DFT results

Formula  Symmetry  Case  Theory  Theoretical band-gap energy [eV]  experiment
Rb2KCrF6  Fm-3m, cubic  -  DFT-r2SCAN  3.52  -
AlBN2  R3m, rhombohedral  -  DFT (LDA)  3.04  -
ThReB4  Cmmm, orthorhombic  biaxially strained by +1% in the (001) plane  DFT-PBEsol  0.00  -
K2LaYTe4  C2/m, monoclinic  -  HSE06@PBE  2.05  -
SiC  P-6m2  -  LDA+SOC  1.58  SiC (4H, P63mc): band gap = 3.26 eV (indirect)
cadmium dichloride  R-3m, rhombohedral  uniaxial strain ε = +2% along [11-20]  PBE+D3(BJ)  3.37  unstrained CdCl2 (R-3m): band gap = 6.4 eV (single crystal, near-normal-incidence reflectance)
GeSiO4  P63  -3% biaxial strain in the (0001) plane  DFT-PBE  4.25  -
In4Te2SeS  Pm, monoclinic  -  HSE06@PBE  0.85  -
SiWO5  I4mm  at 10 GPa  HSE06@PBE  3.67  -
cubic SrTiO3  Pm-3m  -4.5% biaxial strain in the (001) plane, other dimensions held  GW (G₀W₀@PBE)  3.38  unstrained SrTiO3 (cubic perovskite, Pm-3m): band gap = 3.2 eV
ZrSi2O6  C222, orthorhombic  -  HSE06@PBE  6.78  -
diantimony pentoxide  P21/c, monoclinic  biaxially strained by -0.8% in the (100) plane  DFT-HSE06  1.98  Sb2O5 (phase not stated): band gap = 3.0 eV (anodic passive film on the metal)